DFT results

Al2In3P5 (R3m, No. 160), -3% biaxial (11-20) strain at constant perpendicular cell length | GFN1-xTB (tight binding) | energy relative to the unstrained structure: 23.73 meV per atom | direction-averaged in-plane stress σ_ip (positive for tension): -5.505 GPa
monoclinic AgCNS, (100)-plane biaxial strain: -1% | r2SCAN meta-GGA | a-axis lattice constant: 8.809 Å | length of lattice vector b: 8.013 Å | c-axis length: 8.062 Å | density: 3.884 g/cm^3 | average nearest-neighbor distance ⟨d_NN⟩: 1.526 Å | min. Ag–1NN distance: 2.126 Å [measured: AgCNS (C2/c): a = 8.792, b = 7.998, c = 8.207 Å (293 K, X-ray diffraction, on the paper's own axes); unstrained AgCNS (C2/c): density 3.746 g/cm³]
Cu2HgPbSe2Te2 (C2, No. 5), -3% [001] uniaxial strain | r2SCAN meta-GGA | a-axis lattice constant: 13.64 Å | length of lattice vector b: 6.174 Å | c-axis length: 5.914 Å | density: 7.005 g/cm^3 | average nearest-neighbor distance ⟨d_NN⟩: 2.531 Å | min. Te–1NN distance: 2.579 Å
Ga3Mg3Ni2Pd (P-6, No. 174), +2% [11-20] uniaxial strain | DFT (PBEsol) | theoretical E_gap: 0.00 eV
Ta7W (R-3m) | EAM (force field) | elastic modulus C44: 68.85 GPa | Poisson's ratio (Hill): 0.335 | longitudinal sound velocity v_l (polycrystalline): 4.248 km s⁻¹ | transverse sound velocity v_t of the polycrystalline aggregate: 2.116 km s⁻¹ | Debye characteristic temperature from elastic data: 271.2 K
MoNbSe6W (P3m1, No. 156) | PBEsol+DMFT | maximum dynamically screened moment of a d shell in the paramagnetic state: 0.224 μB | maximum equal-time d-shell moment: 1.763 μB | effective mass enhancement: 1.141
CaV2O6 (P-31m) | MACE-MPA-0 (machine-learned potential) | elastic modulus C44: 31.13 GPa | Poisson's ratio (Hill): 0.318 | longitudinal sound velocity v_l (polycrystalline): 6.732 km s⁻¹ | transverse sound velocity v_t of the polycrystalline aggregate: 3.476 km s⁻¹ | Debye characteristic temperature from elastic data: 499.8 K
As2GeHf6 (P3, No. 143) | MACE-MPA-0 (machine-learned potential) | atomic volume: 19.0 Å^3/atom
Ag2InSbSe4 (C2) | r2SCAN meta-GGA | theoretical E_gap: 0.94 eV
LiMoO4Rb (P31c, No. 159) | r2SCAN meta-GGA (remark: doubtful) | electron band mass: 4.35 m0
CaO6Pb2Zr (F-43m, No. 216) | WC (remark: doubtful: it includes the strain energy of another functional's geometry) | heat of formation: -2.06 eV atom⁻¹
W2NiPt (Pmm2), at 2 GPa | HSE03+SOC | DOS near E_F (about ±0.2 eV): 0.520 states/eV per atom | avg. Fermi velocity v_F: 4.516 10⁵ m/s
BCaNPd (P4/nmm, No. 129) | r2SCAN meta-GGA | heat of formation: -1.06 eV atom⁻¹
NiRh2Ti3 (P-3m1) | DFT (PBEsol) | heat of formation: -0.61 eV atom⁻¹
Cd2S3SeSn2 (Pmm2, No. 25) | r2SCAN meta-GGA | theoretical E_gap: 0.63 eV
AlBGaP3 (Cm, No. 8) | WC | theoretical E_gap: 0.76 eV
Ge3Hf2Ni2Si (Amm2, No. 38) | r2SCAN+rVV10 | DOS near E_F (about ±0.2 eV): 0.271 states/eV per atom
C5NbSi2Ti2 (P3m1, No. 156) | MACE-MPA-0 (machine-learned potential) | bulk modulus B_0: 150 GPa
CdMg2Te4Zn (Pmm2, No. 25) | DFT (PBEsol) | heat of formation: -0.59 eV atom⁻¹
Ag3Ir4W (I4/mmm, No. 139) | HSEsol | theoretical E_gap: 0.00 eV
AlCaCu2 (R-3m, No. 166) | HSE06 hybrid DFT | atomic volume: 19.8 Å^3/atom
CrNi2Rh (F222, No. 22), (001)-plane biaxial strain: -1.2% | DFT (PBEsol) (remark: doubtful: it relaxed to a cell whose proportions differ from the given one's by over 8%) | theoretical E_gap: 0.00 eV
AsIn4P3Sr4 (Pm, No. 6) | r2SCAN meta-GGA | heat of formation: -0.91 eV atom⁻¹
As2GeMg2P2Si (P1, No. 1), ordered P1 structure with 50% unlike-atom pairs | HSE06 hybrid DFT | theoretical E_gap: 1.89 eV
Be6CdHgTe8 (F-43m, No. 216) | r2SCAN meta-GGA | atomic volume: 25.7 Å^3/atom
F6ScW (Fm-3m, No. 225) | r2SCAN meta-GGA | a-axis lattice constant: 8.119 Å | density: 4.254 g/cm^3 | average nearest-neighbor distance ⟨d_NN⟩: 2.026 Å
AuBiTe (C2/c, No. 15) | r2SCAN meta-GGA | atomic volume: 29.5 Å^3/atom
CaO2Sr (P-3m1, No. 164) | rigid-ion Morse (force field) | softest optical mode frequency at q = 0 (negative if unstable): 83.56 cm⁻¹
La2MnO4 (I4/mmm, No. 139) | DFT-LDA | theoretical E_gap: 0.00 eV
AlCuGa4Te8 (P-42m, No. 111) | TASK | directionally averaged hole effective mass (harmonic mean): 0.829 m0
PtRh2Sc3 (P4/mmm, No. 123) | PET-OMAD-S (machine-learned potential) | heat of formation: -1.07 eV atom⁻¹
C2N2S (Pbca, No. 61), +3% biaxial (100) strain at constant perpendicular cell length | HSE06+D3(BJ) | theoretical E_gap: 5.09 eV